* Cs2In2Br3F3 [No. 160], +3.6% biaxial strain in the (0001) plane: PBE0 theoretical lowest direct band-gap energy E_dir 4.593 eV
* Pb2ZrSnO6 [No. 160], -2.25% uniaxial strain along [0001]: CHGNet 0.3.0+D3(BJ) (machine-learned potential) mean atomic volume 14.3 Å³ per atom
* GaAl2B3P6 [No. 156]: MACE-MPA-0 (machine-learned potential) min. optical phonon freq. at Γ (imag. as negative) 57.37 cm⁻¹
* CrSBr [Pmmn]: rev-vdW-DF2 ΔE_f -0.90 eV atom⁻¹
* ordered Sc0.5Al0.5N [No. 166], +3.6% biaxial strain in the (10-10) plane, other dimensions held: r²SCAN theoretical lowest direct band-gap energy E_dir 1.801 eV
* BAl3Sb4 [Amm2]: PBEsol min. optical phonon freq. at Γ (imag. as negative) 39.33 cm⁻¹
* erniggliite (Tl2As2SnS6): HSE06@PBE theoretical band gap E_g 1.71 eV; vs experiment: optical gap 1.68 eV (at an unstated temperature, by diffuse reflectance)
* AgCu2In [No. 216]: RPBE density of states within about 0.2 eV of the Fermi energy 0.265 states/eV per atom, average Fermi velocity 12.90 10⁵ m/s